DFT results

* θ-copper dialuminide (space group I4/mcm), compare: structure: RPBE volume in RPBE 15.26 Å³ per atom, formation energy in RPBE -0.154 eV per atom [experiment: volume 14.96 Å³/atom (diffraction), formation enthalpy -40.2 kJ/mol (θ)]
* RbZnCO3F (space group P-6): r²SCAN density 3.95 g/cm³, energy above competing phases -25 meV/atom, cohesive energy 4.73 eV/atom
* In2CaP2 (space group P6_3/mmc): HSE06 theoretical least direct gap 1.33 eV
* InLiCs2F6 (space group Fm-3m): HSE06 net magnetic moment 0.00 μB per atom
* KBeBO3 (space group P21): r²SCAN+rVV10 density 2.63 g/cm³, energy above competing phases 33 meV/atom, cohesive energy 5.92 eV/atom
* LiBS4 (space group C2/c): time-dependent LDA main peak of electron energy loss by TDDFT 20.2 eV
* Ga2NiLu (space group Cmcm): r²SCAN net magnetic moment 0.00 μB per atom
* Ta4K4Si3O18 (space group P-43m): r²SCAN, for one domain at 0 K size of the longitudinal piezoelectric coefficient d along c 0.0 pC/N
* CuHoS2 (space group P3m1), temperature: 300, carriers: holes, doping: 19: derived from HSE06 and from r²SCAN's bands with HSE06's correction to the gap (with spin-orbit coupling) (remark: 4f levels left out) theoretical band gap with spin-orbit coupling 2.23 eV
* β1-ThK2F6: r²SCAN density 4.95 g/cm³, energy above competing phases -28 meV/atom, cohesive energy 5.33 eV/atom [experiment: density 4910 kg/m³ (hexagonal)]
* La2CCl (space group R-3m): linear response in PBEsol electron-phonon coupling λ 0.39
* zirconium carbosulfide MAX phase (space group P6_3/mmc): r²SCAN+rVV10 density 6.10 g/cm³, energy above competing phases -54 meV/atom, cohesive energy 7.28 eV/atom, states at Fermi level 0.17 per eV per atom [experiment: density 6.2 g/cm³]
* PtGeO4 (space group I41md): r²SCAN volume 10.1 Å³ per atom
* Ag3Cs4Cl3 (space group R-3m), wavelength: 633, thickness: 10: r²SCAN, for the best-conducting or the mean polarisation energy of the lowest plasmon for the best-conducting or the mean polarisation 2.39 eV, photon energy at which transitions between bands give an ε2 of 1 for the best-conducting or the mean polarisation 0.53 eV
* Zn2Cu3Ca (space group P6/mmm): r²SCAN net magnetic moment 0.00 μB per atom
* LiBe2BO3F2 (space group Ccc2): r²SCAN theoretical least direct gap 6.98 eV
* ordered CaMg0.5Cd0.5 (space group Fm-3m): PBEsol resistivity at 300 K of a square wire 8 nm wide 23.0 μΩ cm, product of density and phonon-limited resistivity at 300 K 39.7 μΩ cm g/cm³
* PdLi2Sb (space group F-43m): r²SCAN net magnetic moment 0.00 μB per atom
* GeMoAsTe2 (space group P-3m1): HSE06 with spin-orbit coupling theoretical band gap 0.70 eV
* Ba2B3S6Br (space group P-6): HSE06, of the electrons alone, at long wavelengths birefringence 0.302, refractive index 1.843
* SnGaSr2 (space group Amm2): linear response in r²SCAN electron-phonon coupling λ in r2SCAN 0.21
* Pd3C2O2 (space group P-31m): r²SCAN+rVV10 share of sunlight that a flat surface absorbs 57 %, plasmonic quality −ε1/ε2 at 1064 nm 0.00, reflectance at 1064 nm 37 %, transmittance of daylight through a film 10 nm thick 52 %, contrast of the reflectance between polarisations at 1064 nm 9 points, ratio of the second-greatest to the greatest of the three principal plasma energies 1
* Cd2Pd (space group Pnma), wavelength: 633, thickness: 10: r²SCAN chroma C* 20, share of sunlight that a flat surface absorbs 24 %, transmittance of daylight through a film 10 nm thick 41 %, width of the hyperbolic range of photon energy 0.00 eV, contrast of the reflectance between polarisations at 633 nm 12 points
* Tb2GeTe (space group R-3m): r²SCAN density 7.72 g/cm³, energy above competing phases -48 meV/atom, states at Fermi level 0.10 per eV per atom
* Li2RbF3 (space group I4/mmm): r²SCAN formation energy -3.05 eV per atom
* SbAs3S6 (space group P-1): r²SCAN+rVV10 net magnetic moment 0.00 μB per atom
* MoTiC2 (space group P6_3/mmc): PBEsol, quasi-harmonic to first order mean linear thermal expansion at 300 K by PBEsol 4.7 10⁻⁶/K, mean linear thermal expansion from 300 to 1000 K by PBEsol 6.1 10⁻⁶/K, mean Grüneisen parameter at 300 K by PBEsol 1.57
* SnI2Cl6 (space group I4/m), element: Sn: r²SCAN range of the isomer shifts of ¹¹⁹Sn's sites 0.00 mm/s, quadrupole splitting of ¹¹⁹Sn 1.59 mm/s
* MgNa2GeS4 (space group I-4): HSE06 theoretical band gap 3.87 eV
* sodium thallide (NaTl) (space group Fd-3m): r²SCAN formation energy -0.17 eV per atom [experiment: formation enthalpy -33.08 kJ/mol (298 K)]
* scheelite-type rubidium pertechnetate (space group I4_1/a): r²SCAN electronic permittivity by r2SCAN 2.63
* Ra2HgWO6 (space group Fm-3m): HSE06 formation energy -2.13 eV per atom